Computed values

TiMo2Co (space group No. 44)
functional: PBEsol+DMFT
largest lasting moment of a d shell in the paramagnet: 0.684 μB
largest instantaneous moment of a d shell: 1.774 μB
mass enhancement of the quasiparticles: 1.725

NbTaV (space group No. 74)
functional: r2SCAN meta-GGA
lowest optical phonon at the zone centre (negative if imaginary): 97.63 cm⁻¹

MnAg2AuS4 (space group No. 121), +1% biaxial strain in (001), no Poisson relaxation
functional: r2SCAN meta-GGA
density of states within about 0.2 eV of the Fermi level: 0.507 states/eV per atom
spin polarisation near the Fermi level: 49.26 %
largest spin moment on one atom: 3.132 μB
energy relative to the unstrained cell: 1.894 meV/atom
mean in-plane stress, positive in tension: 1.338 GPa

HfPdCuSn (space group No. 216)
functional: r2SCAN+SOC
formation energy: -0.42 eV/atom

ordered Sn0.875Ge0.125AsSe (space group No. 3), under 1 GPa
functional: rVV10
lowest optical phonon at the zone centre (negative if imaginary): 21.99 cm⁻¹

ZrNb2Pt (space group P42/mmc)
functional: DFT-LDA
formation energy: -0.48 eV/atom

Heusler FeCo2Ga, under biaxial strain of +2.4% in the (001) plane
functional: GGA-PBEsol
magnetic moment: 1.25 μB/atom
measured: unstrained FeCo2Ga (Fm-3m): saturation moment per atom 1.292 μB

Zn2SnO4 (space group I-42m)
functional: MACE-MPA-0 (machine-learned potential)
volume: 14.9 Å³/atom

CdHgZn4Te6 (space group No. 156)
functional: GGA-PBEsol
theoretical band gap: 0.38 eV

MgTi2Pt2 (space group Immm)
functional: WC
magnetic moment: 0.17 μB/atom

CuPtAl2 (space group No. 65), at the lattice parameters of IrPtAl2
functional: HSEsol
theoretical band gap: 0.00 eV

Ti2ZrVGe2 (space group No. 115), under biaxial strain of -1% in the (001) plane
functional: GGA-PBEsol
volume: 16.1 Å³/atom